DFT results

## tetragonal Cu2Zn [I4/mmm], (100) slab, 5.3 Å film
GGA-PBEsol results
surface energy: 1.58 J/m²

## orthorhombic Li7Sn2 [Cmmm], neutral Li on the Sn site (Li_{Sn}) (next to 13 Li and 1 Sn), 36-atom cell, Sn-rich
r2SCAN meta-GGA results
formation energy: 2.11 eV

## cubic ordered LiGaSi0.75Ge0.25 [P-43m]
PET-OMat-S (machine-learned potential) results
formation energy: -0.18 eV per atom

## trigonal ordered MoS1.75Se0.25 [P3m1]
DFT-LDA results
remark: doubtful: it includes the strain energy of another functional's geometry
formation energy: -1.05 eV per atom

## tetragonal HfO2 (hafnium oxide) [P42/nmc], (100) slab, 14.4 Å film
r2SCAN+D3(BJ)-ATM results
surface energy: 1.48 J/m²

## B2 rubidium bromide, (110) slab, 11.5 Å film
GGA-PBEsol results
mean distance to the nearest neighbour: 3.484 Å
distance between the film's outermost nuclei: 8.624 Å
shortest distance between two atoms: 3.466 Å

## MnP-type platinum silicide, (010) slab, 3.6 Å film
PET-OMAD-S (machine-learned potential) results
surface energy: 1.41 J/m²

## GaSe (gallium selenide), neutral Se vacancy defect (Vac_{Se}) in a sheet, 36-atom cell
r2SCAN meta-GGA results
height between the outermost atoms: 4.981 Å
mean outward shift of the defect site's first shell of neighbours: -0.248 Å
largest shift of a host atom: 0.301 Å

## monoclinic AlCu [C2/m], (100) slab, 11.3 Å film
r2SCAN meta-GGA results
remark: doubtful
density of states within about 0.2 eV of the Fermi level: 0.353 states/eV per atom

## GeS [R3m], neutral S vacancy, 32-atom cell
PBE0@PBE results
computed widest gap near the Fermi level: 1.067 eV
computed gap between filled and empty levels: 1.067 eV
observed: undoped GeS (phase not stated): band gap 1.65 eV (indirect, bulk)

## fluorite-type nickel disilicide, As incorporated on the Si sublattice (As_{Si}), 1 in 16
GGA-PBEsol results
remark: doubtful: it includes the strain energy of another functional's geometry
substitution energy: 0.90 eV

## trigonal ordered GaTe0.25S0.25Se0.5 [P3m1], Br incorporated on the S sublattice (Br_{S}), 1 in 4
PBE+D3(BJ) results
lattice constant a: 3.856 Å
lattice constant c: 15.82 Å
mean distance from the doped site to its 3 nearest neighbours: 2.687 Å
change in volume per atom: 1.861 %

## rhombohedral Sc4IrCuZn2 [R-3m], Y incorporated on the Sc sublattice (Y_{Sc}) (next to 1 Cu, 3 Ir and 4 Zn), 1 in 16
GGA-PBEsol results
remark: doubtful: the average over energy may be far from the value at the Fermi level itself, and can even change the other way
density of states within about 0.4 eV of the Fermi level: 0.662 states/eV per atom

## orthorhombic Fe4CoNi3 [Cmmm]
GGA-PBEsol results
formation energy: -0.02 eV per atom

## VNiSi [F-43m], (110) surface, 5.7 Å film
GGA-PBEsol results
mean distance to the nearest neighbour: 2.299 Å
distance between the film's outermost nuclei: 3.936 Å
shortest distance between two atoms: 2.265 Å

## fergusonite yttrium niobate [C2/c]
GGA-PBEsol results
computed band gap: 3.57 eV
observed: band gap 4.1 eV

## trigonal Al5GaN4AsP [P3]
PBE+D3 results
transverse speed of sound in a polycrystal: 4.513 km/s
elastic Debye temperature: 621.6 K

## cubic YPb3 [Pm-3m], (111) slab, 8.5 Å film
GGA-PBE results
mean distance to the nearest neighbour: 3.325 Å
distance between the film's outermost nuclei: 5.841 Å
shortest distance between two atoms: 3.200 Å

## Mg4SiGe [R-3m], (11-20) surface, 11.2 Å film
GGA-PBEsol results
mean distance to the nearest neighbour: 2.708 Å
distance between the film's outermost nuclei: 9.191 Å
shortest distance between two atoms: 2.665 Å

## trigonal K2Pb2Si2O7 [P-3]
GGA-PBE results
computed smallest direct gap: 3.334 eV

## monoclinic ordered In0.5Ga0.5Se0.5Te0.5 [Cm], 2D sheet, 1 layer
PBE+D3(BJ) results
remark: doubtful
ionization potential: 5.37 eV

## Al6Sb5As [P31m]
GGA-PBEsol results
remark: doubtful
mean electronic relative permittivity: 11.50

## Ni2GeSi [P21]
GGA-PBE results
lattice constant a: 4.655 Å
lattice constant b: 4.546 Å
lattice constant c: 4.708 Å
density: 7.275 g/cm³
mean distance to the nearest neighbour: 2.376 Å
β of the conventional cell: 92.07 °

## CdHgCl4 [C2/m], sheet, 2 layers
PBE+D3 results
electron affinity: 4.98 eV

## CdMg2ZnO4 [Pm], neutral Mg vacancy (site 2 of 2), 32-atom cell, from the pure elements
SevenNet-l3i5 (machine-learned potential) results
formation energy: 7.83 eV

## orthorhombic IrNiGe2 [Pmn21], (100) slab, 5.4 Å film
PW91 results
density of states within about 0.4 eV of the Fermi level: 0.523 states/eV per atom

## Ga3AlN3P [P3m1], Si substituting for Ga (site 1 of 3), 16.7% Si
GGA-PBEsol results
lattice constant a: 3.313 Å
lattice constant c: 11.00 Å
mean distance from the doped site to its 3 nearest neighbours: 1.978 Å
change in volume per atom: -0.975 %

## orthorhombic Sn2Si5Ge7 [Imm2], neutral Ge vacancy defect (Vac_{Ge}) (site 2 of 4), 28-atom cell, from the pure elements
PET-MAD-S 1.6 (machine-learned potential) results
formation energy: 2.25 eV

## TiSeS, 2D sheet
r2SCAN meta-GGA results
ionization potential: 6.37 eV

## monoclinic ordered LaIn4.5Ga1.5 [Cm]
GGA-PBEsol results
remark: doubtful
density of states within about 0.4 eV of the Fermi level: 0.240 states/eV per atom

## rhombohedral RuCoSi2Sb2 [R3m], (11-20) slab, 6.2 Å film
SevenNet-l3i5 (machine-learned potential) results
surface energy: 0.85 J/m²

## galena (PbS) [Fm-3m]
GGA-PBE results
lattice constant a: 6.015 Å
observed: a = 5.93 Å (powder X-ray diffraction)